Simulation summary

- BaSr2(PO4)2 (R-3m): DD-r2SCANH with spin-orbit coupling calculated E_gap 9.32 eV
- Cu3PSe4 (Pmn21): DD-r2SCANH with spin-orbit coupling calculated E_gap 0.79 eV [observed: band gap = 1.35 eV (optical band gap)]
- Ag3AsSe4 (I-42m): DFT-HSE06 calculated E_gap 0.62 eV
- Li2CaSiO4 (I-42m): DFT-HSE06 calculated E_gap 7.23 eV
- Lu4MnS7 (C2/m): DFT-HSE06 calculated E_gap 1.63 eV
- In8Se (I4/mmm): r2SCAN+rVV10 calculated E_gap 0.00 eV
- NaSi (C2/c): DFT-HSE06 calculated E_gap 1.68 eV
- schmitterite (UTeO5) (Pbcm): an optimally tuned hybrid with spin-orbit coupling calculated E_gap 4.28 eV
- K3SbSe4 (R3c): G0W0 with spin-orbit coupling calculated E_gap 3.24 eV
- MgZn2S3 (Cmc21): DD-RSH-CAM with spin-orbit coupling calculated E_gap 4.63 eV
- ZnGaSbTe (R3m): DD-RSH-CAM with spin-orbit coupling calculated E_gap 1.25 eV
- PtSnS (P213): DFT-HSE06 calculated E_gap 1.15 eV
- Ca4Zr4Ge7O24(CO4) (P1): DFT-HSE06 calculated E_gap 5.70 eV
- K2SnS2 (P21/c): DFT-HSE06 calculated E_gap 2.86 eV
- CdSnAsP (I212121): DFT-HSE06 calculated E_gap 0.75 eV
- cubic double perovskite Ba2YBiO6: DFT-HSE06 calculated E_gap 3.94 eV
- Hf2InC MAX phase (P63/mmc), no spin: DFT-r2SCAN calculated E_gap 0.00 eV [observed: Hf2InC (211 MAX phase, P63/mmc): band gap = 0 eV (a metal, no gap)]
- K3PS4 (Pnma): DFT-r2SCAN calculated E_gap 3.36 eV
- BaTi4O9 (Pmmn): DD-r2SCANH with spin-orbit coupling calculated E_gap 4.96 eV [observed: band gap = 3.7 eV]
- Fe5Ga2Si (P4/mmm): DFT-r2SCAN calculated E_gap 0.00 eV
- Cu2ZnO4 (I41/amd): DFT-HSE06 calculated E_gap 2.38 eV
- Gd2Mo3O12 (Pba2): DFT-HSE06 calculated E_gap 5.10 eV
- Ba2Ho(BO3)2Cl (P21/m): r2SCAN+rVV10 (remark: 4f levels left out) calculated E_gap 4.70 eV
- AgMg2AlSe4 (Pmn21): an optimally tuned hybrid with spin-orbit coupling calculated E_gap 3.80 eV
- NiRh3 (I4/mmm): DFT-r2SCAN calculated E_gap 0.00 eV
- ThGeO4 (I41/a): DD-RSH-CAM with spin-orbit coupling calculated E_gap 7.42 eV
- T2-MgAl2C2: an optimally tuned hybrid calculated E_gap 2.63 eV
- SiPN3 (Cc): r2SCAN+rVV10 calculated E_gap 4.95 eV
- RbTlSe3 (Cmc21): DFT-HSE06 calculated E_gap 1.29 eV
- ordered In0.5Ga1.5O3 (Cm): B3LYP calculated E_gap 3.50 eV [observed: In0.5Ga1.5O3 (alloy, monoclinic beta-Ga2O3 type (dominant), C2/m): band gap = 4.55 eV (film)]
- Sr3InP3 (Pnma): an optimally tuned hybrid with spin-orbit coupling calculated E_gap 1.66 eV
- Ba2Cu2HfS5 (C2/m): DFT-HSE06 calculated E_gap 1.14 eV